With HSE, we obtain for monoclinic GdSiBO5 (#14) a theoretical smallest direct gap of 7.23 eV.
Calculations on zincblende magnesium monosulfide with r²SCAN yield a theoretical smallest direct gap of 4.14 eV.
With HSE, we obtain for Cs4InGa3Se8 (Cc) a theoretical smallest direct gap of 2.76 eV and a theoretical fundamental gap including spin–orbit effects of 2.69 eV.
Calculations on BiZn6IO12 (R-3) with HSE yield a theoretical smallest direct gap of 2.69 eV and a theoretical fundamental gap including spin–orbit effects of 2.39 eV.
Calculations on monoclinic AgS2 (#14) with HSE yield a theoretical smallest direct gap of 1.90 eV and a theoretical fundamental gap including spin–orbit effects of 1.70 eV.
Calculations on monoclinic Ga2Al4O9 (#12) with HSE yield a theoretical smallest direct gap of 5.55 eV.
With HSE, we obtain for tetragonal Ti2GeO6 (#141) a theoretical smallest direct gap of 4.10 eV, a density of 4.42 g/cc and a ΔE vs. competing phases of 38 meV atom⁻¹.
With HSE, we obtain for ZrTe2O8 (P2/c) a theoretical smallest direct gap of 4.34 eV and a theoretical fundamental gap including spin–orbit effects of 4.35 eV.
Calculations on orthorhombic Te2SO7 (#31) with HSE yield a theoretical smallest direct gap of 4.67 eV.
With HSE, we obtain for orthorhombic K2SiO3 (potassium metasilicate) (#63) a theoretical smallest direct gap of 5.58 eV, a density of 2.55 g/cc and a ΔE vs. competing phases of 15 meV atom⁻¹. In the lab, K2SiO3 (orthorhombic) shows a density of 2.417 g/cm³.
With HSE, we obtain for monoclinic Rb3Bi2(PO4)3 (#15) a theoretical smallest direct gap of 5.25 eV and a theoretical fundamental gap including spin–orbit effects of 4.41 eV.
With HSE, we obtain for rhombohedral CdCN2 (cadmium carbodiimide) (#166) a theoretical smallest direct gap of 3.70 eV and a theoretical fundamental gap including spin–orbit effects of 3.63 eV.
With HSE, we obtain for orthorhombic Sr3SiO (#62) a theoretical smallest direct gap of 0.69 eV and a theoretical fundamental gap including spin–orbit effects of 0.69 eV. As measured, it has an optical gap of 0.84 eV (from a Tauc plot for a direct gap, at room temperature, by diffuse reflectance, on a pressed powder).
Calculations on trigonal Ca3Ga3TaSi2O14 (calcium tantalum gallium silicate) (#150) with HSE yield a theoretical smallest direct gap of 5.99 eV, a density of 4.60 g/cc and a ΔE vs. competing phases of -6 meV atom⁻¹. When it is measured, the density is 4.63 g/cm³ (langasite type, single crystal, 298 K).
With r2SCANh, we obtain for HgGaO2 (C2/m) a theoretical smallest direct gap of 1.95 eV, a theoretical fundamental gap including spin–orbit effects of 0.18 eV, a density of 9.02 g/cc and a ΔE vs. competing phases of 159 meV atom⁻¹.
Calculations on rhombohedral MgCO3 (magnesium carbonate) (#155) with HSE yield a theoretical smallest direct gap of 7.13 eV.
With HSE, we obtain for Li2SrO2 (Pnma) a theoretical smallest direct gap of 5.75 eV.
Calculations on SrCa2CdO4 (I4/mmm) with HSE yield a theoretical smallest direct gap of 4.03 eV, a theoretical fundamental gap including spin–orbit effects of 3.38 eV, a density of 4.95 g/cc and a ΔE vs. competing phases of 30 meV atom⁻¹.
With HSE, we obtain for orthorhombic TlPbF3 (#62) a theoretical smallest direct gap of 3.87 eV, a density of 7.36 g/cc and a ΔE vs. competing phases of 35 meV atom⁻¹.
Calculations on orthorhombic RbLaSiO4 (#62) with HSE yield a theoretical smallest direct gap of 6.41 eV.
With HSE, we obtain for ZnAu3O4 (R-3m) a theoretical smallest direct gap of 1.93 eV.
Calculations on cubic Mg2Ge3O8 (#212) with HSE yield a theoretical smallest direct gap of 5.45 eV, a density of 4.68 g/cc and a ΔE vs. competing phases of 37 meV atom⁻¹.
With HSE, we obtain for triclinic Hf6TeO14 (#2) a theoretical smallest direct gap of 4.56 eV.
With HSE, we obtain for rhombohedral B2Te3O12 (#166) a theoretical smallest direct gap of 3.14 eV, a theoretical fundamental gap including spin–orbit effects of 3.01 eV, a density of 3.65 g/cc and a ΔE vs. competing phases of 101 meV atom⁻¹.